Simulation summary

[DFT (LDA)] cubic Xe in Im-3m, P = 1 GPa: photon energy at which the absorption coefficient reaches 10 μm⁻¹ = 6.603 eV, reflectance at 589 nm = 6.596 %, refractive index at 589 nm = 1.691, extinction coefficient κ (λ = 589 nm) = 0.000, refractive index at 193 nm = 2.150, extinction coefficient κ (λ = 193 nm) = 0.131 [measured: Xe (solid, Fm-3m) at ambient pressure: refractive index 1.49 (at 488 nm, 60 K)]
[DFT-PBEsol] cubic VCo2Ga in Pm-3m: E_form = -0.29 eV per atom [measured: VCo2Ga (Fm-3m): formation enthalpy -113 kJ/mol (at 298 K, by direct synthesis calorimetry)]
[r2SCAN+D3(BJ)] Pd2SnS6 in C2/m: mean bond length between the Sn site and its 6 nearest neighbours = 2.548 angstrom
[DFT (LDA)] monoclinic TiSeS4 in P2/m, -1.2% (100) biaxial strain (remark: doubtful: it relaxed to a cell whose proportions differ from the given one's by over 8%): cell volume per atom = 18.5 Å³/atom
[DFT-PBEsol] orthorhombic VWB4 in Pmma: cell volume per atom = 8.2 Å³/atom
[SevenNet-0 (machine-learned potential)] CaLaMn4As4 in P4/mmm (remark: without LO-TO splitting): highest phonon wavenumber at q = 0 (without LO–TO splitting) = 250 cm⁻¹
[DFT-r2SCAN] tetragonal Sc2AuAl in P4/mmm, at the lattice parameters of Sc2AuIn: average DOS within approximately ±0.2 eV of the Fermi level = 0.570 states/eV per atom, average vF = 4.383 10⁵ m/s
[PET-MAD-S 1.6 (machine-learned potential)] orthorhombic Ag2InAsS4 in Aem2: cell volume per atom = 24.1 Å³/atom
[DFT-PBEsol] tetragonal Pt4CoNi in P4/nmm, shear strain of +4.5% between the [110] and [001] directions: net magnetic moment μ = 0.67 Bohr magnetons per atom
[PBEsol+SOC] orthorhombic AgCo5Al6 in Cmmm: net magnetic moment μ = 0.17 Bohr magnetons per atom
[DFT-PBEsol] trigonal In4NAs3 in P3m1, +3% strain along the [0001] axis, no transverse cell relaxation: average DOS within approximately ±0.2 eV of the Fermi level = 0.125 states/eV per atom, strain energy per atom = 8.105 meV atom⁻¹, uniaxial stress σ (positive in tension) = 3.384 GPa
[evGW0@r2SCAN] Hf4ZrS10 in C2/m, +1.5% shear strain between [010] and [001]: calculated Eg = 2.01 eV